First-principles data

| Compound | Space group | Case | Method | Remark | Result | measured |
|---|---|---|---|---|---|---|
| ZrTaSe4 | - | 2D slab, biaxial strain ε_∥ = +1.6% | DFT-LDA | - | electronic DOS in a window of about ±0.2 eV centered on the Fermi energy 0.388 states/eV per atom; strain energy E_s 5.761 meV/atom; avg. in-plane σ_2D (tension > 0) 1.499 N/m | - |
| Ni2FeMo | No. 123 | - | DFT (PBE) | - | electronic DOS in a window of about ±0.2 eV centered on the Fermi energy 0.808 states/eV per atom; mean Fermi velocity ⟨v_F⟩ 3.346 10⁵ m/s; spin polarization near the Fermi level -28.11 %; largest on-site spin moment 2.664 μB | - |
| HfTa3C2N2 | No. 156 | - | SCAN | - | electronic DOS in a window of about ±0.2 eV centered on the Fermi energy 0.395 states/eV per atom | - |
| PdAu2Sn | No. 216 | - | RPBE | - | electronic DOS in a window of about ±0.2 eV centered on the Fermi energy 0.354 states/eV per atom; mean Fermi velocity ⟨v_F⟩ 8.902 10⁵ m/s | - |
| Fe3Ag2Co3Ga2 | P4mm | - | DFT (PBE) | - | electronic DOS in a window of about ±0.2 eV centered on the Fermi energy 0.622 states/eV per atom; spin polarization near the Fermi level -44.49 %; largest on-site spin moment 2.792 μB | - |
| Fe2CoMn | R3m | -1% biaxial strain in the (0001) plane | DFT (PBE) | doubtful | electronic DOS in a window of about ±0.2 eV centered on the Fermi energy 1.453 states/eV per atom; mean Fermi velocity ⟨v_F⟩ 2.486 10⁵ m/s; spin polarization near the Fermi level -5.38 %; largest on-site spin moment 2.080 μB; strain energy E_s 2.873 meV/atom; mean biaxial stress (tension positive) -3.980 GPa | - |
| Cu3Bi | Fm-3m | - | PW91 | - | electronic DOS in a window of about ±0.2 eV centered on the Fermi energy 0.339 states/eV per atom; mean Fermi velocity ⟨v_F⟩ 7.888 10⁵ m/s | - |
| ZrCuPb2 | No. 129 | - | vdW-DF-cx | - | electronic DOS in a window of about ±0.2 eV centered on the Fermi energy 0.533 states/eV per atom | - |
| AgAuSn2 | No. 164 | in the AgCuSn2 lattice | DFT (PBEsol) | - | electronic DOS in a window of about ±0.2 eV centered on the Fermi energy 0.336 states/eV per atom; mean Fermi velocity ⟨v_F⟩ 10.85 10⁵ m/s | - |
| ordered W0.2Mo0.8C | No. 38 | - | DFT (PBEsol) | - | electronic DOS in a window of about ±0.2 eV centered on the Fermi energy 0.204 states/eV per atom | - |
| L21 MnPd2Sb | - | - | DFT (PBEsol) | - | electronic DOS in a window of about ±0.2 eV centered on the Fermi energy 0.431 states/eV per atom; mean Fermi velocity ⟨v_F⟩ 5.382 10⁵ m/s; spin polarization near the Fermi level -15.41 %; largest on-site spin moment 3.929 μB | ordered moment = 4.4 μB (for Mn, magnetic and neutron diffraction study) |
| HfZr2Nb2N5 | No. 160 | uniaxial ε_[0001] = +1%, ε_⊥ = 0 | DFT (PBE) | - | electronic DOS in a window of about ±0.2 eV centered on the Fermi energy 0.363 states/eV per atom; strain energy E_s 1.454 meV/atom; longitudinal stress in uniaxial tension (+) or compression (−) 4.123 GPa | - |